monoclinic ZnBeCu₄Ge₂Se₆Te₂ (Pm, no. 6), +0.8% (001) biaxial strain by r2SCAN meta-GGA => a-axis lattice constant 7.001 Å, b 7.939 Å, cell parameter along the c axis 6.941 Å, ρ 5.525 g cm⁻³, average nearest-neighbor distance ⟨dNN⟩ 2.401 Å, shortest Cu–neighbor distance in the first coordination shell 2.403 Å
LaAgO (P4/nmm) by r2SCAN meta-GGA => a-axis lattice constant 4.037 Å, cell parameter along the c axis 7.846 Å, ρ 6.825 g cm⁻³, average nearest-neighbor distance ⟨dNN⟩ 2.585 Å
Ca2Co2N3 (C2/m), at 5 GPa by DFT (PBEsol) => a-axis lattice constant 9.755 Å, b 3.255 Å, cell parameter along the c axis 5.422 Å, ρ 4.846 g cm⁻³, average nearest-neighbor distance ⟨dNN⟩ 1.989 Å, shortest Co–neighbor distance in the first coordination shell 1.832 Å
triclinic silver dimolybdate by DFT (PBEsol) => a-axis lattice constant 5.998 Å, b 7.413 Å, cell parameter along the c axis 7.590 Å, ρ 5.863 g cm⁻³, average nearest-neighbor distance ⟨dNN⟩ 1.861 Å; vs experiment: a = 6.095, b = 7.501, c = 7.681 Å (single crystal, single-crystal XRD, on the paper's own axes)
Zn5CdB2P2O14 (P1) by r2SCAN meta-GGA => a-axis lattice constant 4.950 Å, b 8.015 Å, cell parameter along the c axis 8.172 Å, ρ 4.591 g cm⁻³, average nearest-neighbor distance ⟨dNN⟩ 1.608 Å, shortest O–neighbor distance in the first coordination shell 1.375 Å
orthorhombic AlCu₂Pt₂Co (Fmm2, no. 42), at a pressure of 12 GPa by DFT (PBEsol) => a-axis lattice constant 4.576 Å, b 7.670 Å, cell parameter along the c axis 8.616 Å, ρ 13.25 g cm⁻³, average nearest-neighbor distance ⟨dNN⟩ 2.365 Å, shortest Pt–neighbor distance in the first coordination shell 2.505 Å
orthorhombic Hf₂PbBaO₆ (Pmm2, no. 25) by DFT (PBEsol) => a-axis lattice constant 4.134 Å, b 8.258 Å, cell parameter along the c axis 4.148 Å, ρ 9.354 g cm⁻³, average nearest-neighbor distance ⟨dNN⟩ 2.177 Å, shortest O–neighbor distance in the first coordination shell 2.019 Å
monoclinic GaAl₃Se₆ (Cm, no. 8), +3% (001) biaxial strain by HSE06 hybrid DFT => a-axis lattice constant 13.58 Å, b 7.297 Å, cell parameter along the c axis 7.105 Å, ρ 3.534 g cm⁻³, average nearest-neighbor distance ⟨dNN⟩ 2.383 Å, shortest Se–neighbor distance in the first coordination shell 2.344 Å